{"compound": "tetragonal Pd1 V8", "space_group": "I4/mmm", "system": "at 4.5 gigapascals", "method": "HSE06", "electronic density of states near the Fermi level (within about 0.2 eV) [states/eV per atom]": 0.706}
{"compound": "tetragonal Ge1 Ni1 Pd1", "space_group": "P4/nmm", "system": "+1.5% uniaxial deformation along [110]", "method": "GGA-PBEsol", "lowest zone-center optical phonon frequency (negative if imaginary) [cm⁻¹]": 95.45}
{"compound": "monoclinic Cl4 La4 S1 Se3", "space_group": "Pm", "system": "biaxial ε∥ = +2.4%, (001) plane", "method": "GGA-PBEsol", "lowest zone-center optical phonon frequency (negative if imaginary) [cm⁻¹]": 51.95}
{"compound": "monoclinic O6 Pb1 Sr2 Zr1", "space_group": "Pm", "method": "r²SCAN", "remark": "doubtful", "mh* (harmonic average over directions) [mₑ]": 2.169}
{"compound": "rhombohedral B1 Ga3 P4", "space_group": "R3m", "system": "+2% strain along [0001], no Poisson relaxation", "method": "r²SCAN+D3(BJ)-ATM", "calculated electronic band gap [eV]": 1.05}
{"compound": "hexagonal Ga1 P1", "space_group": "P-6m2", "method": "GGA-PBEsol", "remark": "without LO-TO splitting", "highest optical phonon frequency at Γ [cm⁻¹]": 228, "experiment": "Ga1 P1 (zinc blende, F-43m): highest zone-centre phonon 367.3 cm⁻¹ (300 K, Raman scattering)"}
{"compound": "rhombohedral Bi2 O6 Pb1 Sn1", "space_group": "R3", "method": "GGA-PBEsol", "volume [Å3/atom]": 15.7}
{"compound": "VZr2Se3S3", "space_group": "P1", "method": "HSE06+D3(BJ)", "magnetization M [μ_B/atom]": 0.11}
{"compound": "monoclinic ordered Sn0.5Si0.125Ge0.375", "space_group": "Cm", "method": "SOGGA", "lowest zone-center optical phonon frequency (negative if imaginary) [cm⁻¹]": 32.84}
{"compound": "MgZnSi2P4", "space_group": "I-4", "method": "N12", "enthalpy of formation [eV/atom]": -0.33}
{"compound": "monoclinic Bi1 I6 Rh1", "space_group": "C2", "system": "-2.25% strain along [100], no Poisson relaxation", "method": "r²SCAN+D3(BJ)", "lowest zone-center optical phonon frequency (negative if imaginary) [cm⁻¹]": 20.87}
{"compound": "orthorhombic ordered Hf0.5Ti0.5C", "space_group": "Pmmn", "method": "r²SCAN", "intrinsic resistivity at 300 K [μΩ-cm]": 15.5}
{"compound": "tetragonal Ba2 Bi1 K2 Sb1", "space_group": "P-4m2", "system": "(100) biaxial strain, ε∥ = -2.25%, ε⊥ = 0", "method": "r²SCAN", "lowest zone-center optical phonon frequency (negative if imaginary) [cm⁻¹]": 29.56, "average high-frequency dielectric constant": 5.798, "direction-averaged n(0)": 2.408}
{"compound": "rhombohedral ordered Ga0.5In0.5S0.5Se0.5", "space_group": "R3m", "method": "MACE-MPA-0 (machine-learned potential)", "remark": "doubtful: it relaxed to a cell whose proportions differ from the given one's by over 8%", "elastic tensor component C44 [GPa]": 8.10, "VRH Poisson's ratio": 0.317, "polycrystalline longitudinal elastic wave velocity vl [km/s]": 2.917, "transverse elastic wave velocity in the polycrystal [km/s]": 1.511, "Debye temperature from elastic wave velocities [K]": 175.4}
{"compound": "rhombohedral ordered Mg0.6Zn0.4O", "space_group": "R-3m", "method": "GGA-PBEsol", "remark": "without LO-TO splitting", "highest optical phonon frequency at Γ [cm⁻¹]": 643}
{"compound": "NiCr", "space_group": "Pmma", "method": "HSE06", "enthalpy of formation [eV/atom]": 0.72}
{"compound": "monoclinic O3 Si2", "space_group": "P2_1/c", "method": "GGA-PBEsol", "lowest zone-center optical phonon frequency (negative if imaginary) [cm⁻¹]": -114.1}
{"compound": "BaRu", "space_group": "P63/mmc", "method": "GGA-PBEsol", "electronic density of states near the Fermi level (within about 0.2 eV) [states/eV per atom]": 1.448, "average electron speed at the Fermi level [10⁵ m/s]": 3.451, "Drude plasma energy ħω_p averaged over directions [eV]": 5.379, "basal-plane Drude plasma energy ħω_p [eV]": 2.052, "Drude plasma frequency for light polarized along c [eV]": 8.853, "ρ0λ averaged over transport directions [10⁻¹⁶ Ω m²]": 11.19}
{"compound": "lithium niobite (LiNbO2)", "system": "-2% uniaxial deformation along [11-20]", "method": "r²SCAN", "lowest zone-center optical phonon frequency (negative if imaginary) [cm⁻¹]": 70.82, "average high-frequency dielectric constant": 8.192, "direction-averaged n(0)": 2.862}
{"compound": "hexagonal As2 Au1 Ba2 Li1", "space_group": "P-6m2", "system": "biaxial ε∥ = +2%, (10-10) plane", "method": "r²SCAN", "remark": "without LO-TO splitting", "highest optical phonon frequency at Γ [cm⁻¹]": 344}
{"compound": "Rh3In2S2", "space_group": "R-3m", "method": "r²SCAN+D3(BJ)", "volume [Å3/atom]": 17.5}
{"compound": "TiV2Co6Sn3", "space_group": "Immm", "system": "at 8 GPa", "method": "r²SCAN", "volume [Å3/atom]": 13.0}
{"compound": "tetragonal ordered Hf0.25Zr0.75VN", "space_group": "I4mm", "method": "r²SCAN", "volume [Å3/atom]": 12.7}
{"compound": "orthorhombic ordered Ag2ZnIn0.5Ga0.5", "space_group": "Cmmm", "system": "+0.75% uniaxial deformation along [001]", "method": "r²SCAN", "volume [Å3/atom]": 17.1}